DFT results

BaPbZr2O6 [I4mm], +1% strain along the [100] axis, no transverse cell relaxation by DFT (PBEsol) (remark: doubtful) → harmonic mean of the directional hole effective masses 1.450 m_0
TiMoS3Se [P3m1], +1.5% equibiaxial strain in (0001), other strain components zero by rev-vdW-DF2 → density of electronic states g(E) within roughly 0.4 eV on either side of the Fermi level 0.285 states/eV per atom, E_strain 5.443 meV/atom, average in-plane stress (tensile positive) 3.194 GPa
palladium silicide [Pnnm] by PET-MAD-S 1.6 (machine-learned potential) → atomic volume 14.8 Å³/atom; vs measured: Pd2Si (P-62m): volume = 13.94 Å³/atom (diffraction)
NaTl-type LiZn [Fd-3m] by DFT (r2SCAN) (remark: without LO-TO splitting) → highest Γ-point phonon frequency 406 cm⁻¹